DFT results

- RuAgCo in Pmm2: PBEsol DOS near EF (about ±0.2 eV) 1.310 states/eV per atom, spin polarisation in the vicinity of the Fermi level -48.91 %, largest local magnetic moment (spin contribution) 1.765 μB
- Ta8Ru3In in P4/mmm: r2SCAN DOS near EF (about ±0.4 eV) 0.815 states/eV per atom
- F3 Pt1 Tl1 in Pm3̄m, #221: HSE06 average volume per atom 17 Å3/atom
- Ga1 Ti2 in Cmcm, #63, +4.5% shear strain between [001] and [100]: LDA (remark: doubtful: the average over energy may be far from the value at the Fermi level itself, and can even change the other way) DOS near EF (about ±0.2 eV) 1.052 states/eV per atom
- quadruple perovskite SrCu₃Sn₄O₁₂: MACE-MPA-0 (machine-learned potential) compression modulus 172 GPa
- Bi1 La1 Sb1 Y1 in R3m, #160: HSE06 calculated band gap 0.0 eV
- laitakarite (Bi₄Se₃), +2.4% uniaxial strain along [11-20]: HSE06+D3(BJ) average volume per atom 29 Å3/atom [lab value: unstrained Bi4Se3 (R-3m): volume 30.08 Å³/atom (diffraction)]
- Ba2TlO3F in P4/nmm: LAK calculated smallest valence-to-conduction band gap at the same k-point 2.035 eV